Computed values

compound  method  average high-frequency dielectric constant  direction-averaged n(0)  signed birefringence (n_ε − n_ω)  lowest optical-branch frequency at the BZ center (negative for an imaginary mode) [cm-1]  measured
vacancy-ordered double perovskite rubidium hexachlorotellurate  DFT (PBE)  3.094  1.759  0.000  -27.53  refractive index = 1.867 (powder, at 589 nm, grain immersion in white light)